crystal & symmetry & system & measured & functional & remark & result \\
\hline
Cr4OS3I4 & #25 & - & - & DFT (r2SCAN) & - & max. atomic spin moment ms 3.104 Bohr magnetons \\
Gd3GaP3 & Pnma & - & - & PBE+U & - & max. atomic spin moment ms 6.980 Bohr magnetons \\
MgNiCr4O8 & F-43m & - & - & DFT-LDA & - & max. atomic spin moment ms 2.646 Bohr magnetons \\
Mg2NiOF4 & #36 & - & - & DFT (r2SCAN) & - & max. atomic spin moment ms 1.730 Bohr magnetons \\
lead cobalt tungstate & #12 & - & - & PBE+U & - & max. atomic spin moment ms 2.740 Bohr magnetons \\
Nb13Mn8Al9 & #160 & - & - & DFT (PBE) & - & max. atomic spin moment ms 0.000 Bohr magnetons \\
V2GeO2 & - & free-standing 2D crystal & - & DFT (PBEsol) & doubtful & max. atomic spin moment ms 0.895 Bohr magnetons \\
vanadium tribromide & - & free-standing 2D crystal, biaxial in-plane strain ε = +1.5% & - & PBE+U & - & max. atomic spin moment ms 2.137 Bohr magnetons \\
VSe2 & - & sheet, -1% biaxial strain in its plane & - & DFT (PBEsol) & - & max. atomic spin moment ms 0.800 Bohr magnetons; E_strain 2.382 meV atom⁻¹; mean in-plane stress (σxx + σyy)/2 (negative in compression) -0.928 N/m \\
LiCoF4 & #14 & -2% [100] uniaxial strain & LiCoF4 (P21/c): ordered moment = 3.62 μB (for Co, at 2 K, by neutron diffraction, on a powder) & PBE0 & not the ground state & max. atomic spin moment ms 3.170 Bohr magnetons \\
barium manganese trioxide & #186 & spin-polarized, FM & BaMnO3 (hexagonal, P63/mmc): ordered moment = 3 μB (for Mn, 1.8 K) & DFT (PBEsol) & - & max. atomic spin moment ms 2.687 Bohr magnetons \\
RbBaMnO3 & Cmce & - & - & PBE+U & - & max. atomic spin moment ms 3.820 Bohr magnetons \\
Pb3NiTa2O9 & #8 & - & - & DFT (r2SCAN) & - & max. atomic spin moment ms 1.700 Bohr magnetons \\
Ti3VO8 & C222 & -3% uniaxial strain along [100] & - & DFT (PBE) & - & max. atomic spin moment ms 0.837 Bohr magnetons \\
hexagonal Gd2O3 & P-3m1 & -3% uniaxial strain along [1-100] & - & optB86b-vdW+U & - & max. atomic spin moment ms 6.841 Bohr magnetons \\
CsVMo2O8 & #164 & - & - & PBE+U & - & max. atomic spin moment ms 1.797 Bohr magnetons \\